Cs3BrI2 (Cmmm), (100)-oriented surface, d_slab = 12.6 Å by PBE+D3(BJ) → conduction band minimum below the vacuum level 1.38 eV
AlCl3 (aluminium trichloride) (C2/m), isolated sheet, thickness of 3 layers by LDA → conduction band minimum below the vacuum level 2.65 eV
rock-salt SnTe (Fm-3m), (110) surface, 13.6 Å film by HSE06@PBE → conduction band minimum below the vacuum level 3.85 eV; vs experimental value: SnTe (cubic, Fm-3m): electron affinity = 4.5 eV (298 K)
ZnSnBi2 (R3m), (11-20) surface, 4.6 Å film by PBEsol → conduction band minimum below the vacuum level 4.12 eV
Cd5STe4 (R3m), (11-20)-oriented surface, d_slab = 6.7 Å by LDA → conduction band minimum below the vacuum level 4.09 eV
B1 barium monosulfide, (110)-oriented surface, d_slab = 13.7 Å by PBEsol+D3(BJ) → conduction band minimum below the vacuum level 2.12 eV; vs experimental value: BaS (cubic, Fm-3m): electron affinity = 0.84 eV (800 K)
GeSb2Se4 (R3m), isolated sheet, 1 ML by LDA (remark: doubtful) → conduction band minimum below the vacuum level 5.68 eV
BiAsSe2Te (R3m), sheet, 3 layers by LDA (remark: doubtful) → conduction band minimum below the vacuum level 5.42 eV
MoWS3Se (Cm), isolated sheet, 1 ML by PBE (remark: doubtful) → conduction band minimum below the vacuum level 3.94 eV
Ga4PAs2Sb (Cm), (010)-oriented surface, d_slab = 10.3 Å by PBE → conduction band minimum below the vacuum level 4.10 eV
anatase-type ZrO2 (I41/amd), (001) surface, 10.7 Å film by HSE06@PBE → conduction band minimum below the vacuum level 1.99 eV; vs experimental value: ZrO2 (phase not stated): electron affinity = 2.5 eV
ZnHgCdS3 (P3m1), (11-20)-oriented surface, d_slab = 8.0 Å by PBEsol → conduction band minimum below the vacuum level 4.44 eV
HgCdTe2 (Pmc21), (110)-oriented surface, d_slab = 8.0 Å by r2SCAN → conduction band minimum below the vacuum level 4.00 eV
BaSe2 (C2/c), (010) surface, 12.0 Å film by LDA → conduction band minimum below the vacuum level 3.43 eV
AlGaAs2 (P3m1), (11-20)-oriented surface, d_slab = 6.0 Å by PBEsol → conduction band minimum below the vacuum level 4.55 eV
Zn3MgO4 (Cm), (010)-oriented surface, d_slab = 6.5 Å by HSE06@PBE → conduction band minimum below the vacuum level 3.83 eV
HfO2 (Pca21), (100) surface, 10.5 Å film by PBEsol → conduction band minimum below the vacuum level 1.71 eV; vs experimental value: HfO2 (phase not stated): electron affinity = 2.7 eV
ZrTiO4 (C2/m), (001) surface, 14.5 Å film by PBEsol → conduction band minimum below the vacuum level 3.99 eV
GeSc2Te4, sheet by PBE → conduction band minimum below the vacuum level 4.46 eV
AlGaIn2N4 (P3m1), (11-20)-oriented surface, d_slab = 8.4 Å by HSE06@PBE → conduction band minimum below the vacuum level 4.47 eV
Hg2CdS3 (P3m1), (11-20)-oriented surface, d_slab = 4.2 Å by LDA → conduction band minimum below the vacuum level 4.31 eV
Ga3PAsSb (Imm2), (100) surface, 10.1 Å film by r2SCAN → conduction band minimum below the vacuum level 4.17 eV
TiSc2SiO7 (Cm), (010)-oriented surface, d_slab = 8.8 Å by PBEsol → conduction band minimum below the vacuum level 2.49 eV
Sc2Se2Te (R-3m), isolated sheet, 1 ML by HSE06 → conduction band minimum below the vacuum level 4.40 eV
Bi2AsSb3Se4Te5, isolated sheet by r2SCAN+rVV10 (remark: doubtful) → conduction band minimum below the vacuum level 4.33 eV
orthorhombic barium dichloride, (010)-oriented surface, d_slab = 4.7 Å by PBEsol → conduction band minimum below the vacuum level 2.15 eV
Sb2Se2Te (R3m), isolated sheet, thickness of 3 layers by PBE+D3 (remark: doubtful) → conduction band minimum below the vacuum level 5.44 eV
alpha-germanium(II) selenide (Pnma), isolated sheet, thickness of 3 layers by PBE → conduction band minimum below the vacuum level 3.61 eV; vs experimental value: GeSe (Pnma): electron affinity = 4.27 eV (ionisation energy less the band gap)
InGaAlP3 (Cm), (010) surface, 4.0 Å film by HSE06@PBE → conduction band minimum below the vacuum level 3.33 eV
w-BN (P63mc), (10-10) surface, 13.2 Å film by MS2 → conduction band minimum below the vacuum level 2.28 eV; vs experimental value: BN (cubic, F-43m): electron affinity = -0.3 eV
β-InSe (P63/mmc), sheet, 2 layers by PBE+D3(BJ) → conduction band minimum below the vacuum level 4.63 eV; vs experimental value: InSe (layered, R3m): electron affinity = 4.45 eV (few layers)
C2Si (P3m1), (11-20) surface, 5.9 Å film by HSE03 → conduction band minimum below the vacuum level 4.51 eV